Calculated properties

Task: estimate the r²SCAN result for the (001) surface of TiPt5Sb (space group P4/mmm).
Answer: r2SCAN-calculated oxygen adsorption energy ΔE_O 2.082 eV, DFT-r2SCAN OOH adsorption energy 4.30 eV and difference in adsorption energy (O minus OOH) at the r2SCAN level -2.21 eV

Q: What does r²SCAN give for monoclinic CaAu₂Sn₃ (space group C2/m, No. 12)?
A: The density is 8.95 g cm⁻³, the formation energy with respect to competing phases is 55 meV per atom, the cohesive energy is 3.51 eV per atom and the D(EF) is 0.37 per eV per atom.

Task: estimate the r²SCAN result for KMg3Al8 (space group P3m1).
Answer: atomic volume 19.8 Å³ per atom

Task: estimate the r²SCAN result for a neutral O monovacancy in rhombohedral Y₆NbO₁₂ (space group R3̄, No. 148).
Answer: total magnetic moment change ΔM upon vacancy formation -2.1 Bohr magnetons

Task: estimate the HSE06 result for Lu3SbO7 (space group Cmcm).
Answer: theoretical bandgap 4.66 eV

Task: estimate the the study of adsorption in HSE06+D4 (starting from r²SCAN's structures) result for the (110) facet of tetragonal AgCuZnSnTe₄ (space group I4̄, No. 82) (slab: large).
Answer: energy of adsorption of CO from the D4-corrected HSE06 hybrid functional -0.64 eV

Task: estimate the r²SCAN result for α-BaZr(PO₄)₂ (space group C2/m, No. 12).
Answer: surface energy weighted by Wulff facet area fractions 0.72 J/m2, dominant facet family's share of the equilibrium crystal shape (ECS) area 52 %, equilibrium crystal shape (ECS) flatness 1.44, elongation of the equilibrium morphology 1.01, equilibrium morphology sphericity 0.86 and formation energy of a 5 nm nanoparticle -2.991 eV per atom

Task: estimate the r²SCAN result for tetragonal TiGeO₄ (space group I4₁md, No. 109).
Answer: total magnetic moment per atom 0.00 μ_B/atom

Task: estimate the r²SCAN result for orthorhombic ScZn₁₁Al (space group Imm2, No. 44) (species: H2O).
Answer: energy release (−ΔE) on reactive uptake of H₂O 3.25 eV per molecule and first-step H₂O uptake by mass 1.5 %

Task: estimate the r²SCAN+U result for normal spinel magnesium orthostannate.
Answer: lowest formation energy of an AB + BA antisite defect pair 1.59 eV

Q: What does r²SCAN give for triclinic ordered TiGe₀.₁₂₅Si₀.₈₇₅ (space group P1̄, No. 2)?
A: The bulk modulus B is 152 GPa.

Q: What does r²SCAN give for orthorhombic GdIr₂B₂ (space group Fddd, No. 70)?
A: The theoretical bandgap is 0.00 eV.

Task: estimate the r²SCAN result for orthorhombic Tl₃TaSe₂S₂ (space group Fmm2, No. 42).
Answer: total magnetic moment per atom 0.00 μ_B/atom

Task: estimate the r²SCAN+rVV10 result for a neutral O monovacancy in cubic Ba₇YO₈ (space group Fm3̄m, No. 225).
Answer: total magnetic moment change ΔM upon vacancy formation 0.00 Bohr magnetons

Q: What does r²SCAN give for TbNi4Cd (space group F-43m) (remark: 4f moments left out; the magnetic order is undecided)?
A: The total magnetic moment per atom is 0.11 μ_B/atom.

Q: What does r²SCAN give for the (201) facet of cubic Nb₆IrAu (space group Pm3̄, No. 200)?
A: The E_surf is 2.64 J/m2.

Q: What does r²SCAN+rVV10 give for the (100) facet of orthorhombic La₅Pb₂Sn₂ (space group Cmce, No. 64)?
A: The E_surf is 0.94 J/m2.

Q: What does r²SCANh give for triclinic Ag₇Cd₄CrSi₄S₁₆ (space group P1, No. 1)?
A: The atomic volume is 22.1 Å³ per atom.

Q: What does r²SCAN give for GdBrF2 (space group R-3m)?
A: The density is 6.09 g cm⁻³, the formation energy with respect to competing phases is -3 meV per atom and the cohesive energy is 5.44 eV per atom.

Task: estimate the r²SCAN result for orthorhombic TaCo₂B₃ (space group Pnma, No. 62).
Answer: atomic volume 8.8 Å³ per atom

Task: estimate the r²SCAN+rVV10 result for Mg4HgS5 (space group R3m).
Answer: ionisation energy of a hydrogen-like donor 68.4 meV, aB* of a hydrogen-like donor 13.1 Å and static permittivity εs in the screened Coulomb potential of a point charge 8.1

Q: What does r²SCAN+rVV10 give for tetragonal K₂TeI₂Cl₄ (space group I4/m, No. 87)?
A: The density is 3.37 g cm⁻³, the formation energy with respect to competing phases is 20 meV per atom and the cohesive energy is 2.67 eV per atom.

Task: estimate the r²SCAN+rVV10 result for cubic Mo (molybdenum) (space group Im3̄m, No. 229).
Answer: formation energy from the elements 0.00 eV per atom

Q: What does r²SCAN give for monoclinic Ca₂ZnGe (space group P2₁/m, No. 11)?
A: The formation energy from the elements is -0.57 eV per atom.

Task: estimate the r²SCAN+rVV10 result for monoclinic CsRe₆Se₈I₃ (space group P2₁/c, No. 14).
Answer: bulk modulus B 24 GPa

Q: What does r²SCAN give for cubic Sc₃₁CrAg₃₂ (space group Im3̄m, No. 229)?
A: The shear modulus μ is 32 GPa and the elastic modulus is 85 GPa.

Q: What does r²SCAN+rVV10 give for SrPb3S4 (space group Cmmm)?
A: The atomic volume is 26.5 Å³ per atom.

Task: estimate the r²SCAN+rVV10 result for orthorhombic Hf₃C₂ (space group Fddd, No. 70).
Answer: bulk modulus B 184 GPa

Task: estimate the r²SCAN result for cubic Gd₂Mn₂O₇ (space group Fd3̄m, No. 227).
Answer: formation energy from the elements -2.87 eV per atom

Q: What does r²SCAN give for LiRu8Si16 (space group C2/m) (no spin)?
A: The atomic volume is 13.7 Å³ per atom.

Task: estimate the r²SCAN+rVV10 result for chalcopyrite silver aluminum sulfide.
Answer: atomic volume 21.0 Å³ per atom
In experiments on it, the volume is 20.80 Å³/atom (diffraction).

Task: estimate the r²SCAN result for triclinic CaZnSi₃O₈ (space group P1̄, No. 2).
Answer: shear modulus μ 42 GPa and elastic modulus 108 GPa